First-principles data

Q: What does DFT (r2SCAN) give for Ni3AsP2 (space group Cmc21) (no spin)?
A: The volume is 12.9 Å³ per atom.

Q: What does DFT-PBE give for Mo2HfB6 (space group P6/mmm)?
A: The volume is 9.2 Å³ per atom.

Task: estimate the DFT-PBE result for GaMgLi2 (space group F-43m).
Answer: volume 17.4 Å³ per atom

Task: estimate the DFT-PBEsol result for SnK2Br6 (space group P21).
Answer: volume 34.1 Å³ per atom

Task: estimate the DFT (r2SCAN) result for LiBeAlF6 (space group P312).
Answer: volume 8.4 Å³ per atom

Q: What does DFT (r2SCAN) give for FeLiRb2F6 (space group Fm-3m)?
A: The volume is 13.8 Å³ per atom.
As measured, FeLiRb2F6 (R-3m) has a volume of 14.37 Å³/atom (diffraction).

Q: What does r²SCANh give for CsNO2 (space group Amm2)?
A: The volume is 20.4 Å³ per atom.

Task: estimate the r²SCANh result for CuPN2 (space group Pna21).
Answer: volume 9.6 Å³ per atom

Task: estimate the DFT-PBE result for NaCl-type PrP.
Answer: volume 26.3 Å³ per atom
As measured, it has a volume of 25.41 Å³/atom (diffraction).

Q: What does r²SCAN+U give for Rb2NiPdF6 (space group Fm-3m)?
A: The volume is 14.7 Å³ per atom.

Q: What does DFT (r2SCAN) give for NaLuF4 (space group P1)?
A: The volume is 11.6 Å³ per atom.

Task: estimate the r²SCAN+U result for CoCsO2 (space group P21).
Answer: volume 18.2 Å³ per atom

Task: estimate the DFT (r2SCAN) result for Sr2H3I (space group P-3m1).
Answer: volume 19.9 Å³ per atom

Task: estimate the DFT (r2SCAN) result for Zr3Co5CuSn3 (space group P3m1).
Answer: volume 15.6 Å³ per atom

Task: estimate the r²SCAN+rVV10 result for Cs2K4SbP (space group R-3m).
Answer: volume 35.8 Å³ per atom

Task: estimate the r²SCAN+rVV10 result for VSbO4 (space group P21/m).
Answer: volume 15.2 Å³ per atom

Q: What does DFT-PBE give for OsNb4TaSi2 (space group I4/mcm)?
A: The volume is 16.6 Å³ per atom.

Q: What does DFT (r2SCAN) give for V3Ru2Ir4Ga3 (space group Imm2)?
A: The volume is 13.8 Å³ per atom.

Q: What does DFT-PBE give for PdNi (space group I41/amd)?
A: The volume is 13.3 Å³ per atom.

Task: estimate the DFT (r2SCAN) result for VTiO3 (space group R-3).
Answer: volume 10.3 Å³ per atom

Task: estimate the DFT (r2SCAN) result for Ca2SiO3(OH)2 (space group Pbca).
Answer: volume 11.5 Å³ per atom
Experimentally, Ca2SiO3(OH)2 (Pbca) has a volume of 11.61 Å³/atom (diffraction).

Q: What does r²SCAN+rVV10 give for NbKCl6 (space group P312)?
A: The volume is 30.0 Å³ per atom.

Task: estimate the HSEsol result for AgRbBr3 (space group I4/mmm) (treated as non-magnetic).
Answer: volume 29.9 Å³ per atom

Q: What does DFT-PBE give for TlF (space group Cmcm)?
A: The volume is 26.2 Å³ per atom.
As measured, TlF (Pma2) has a volume of 21.63 Å³/atom (diffraction).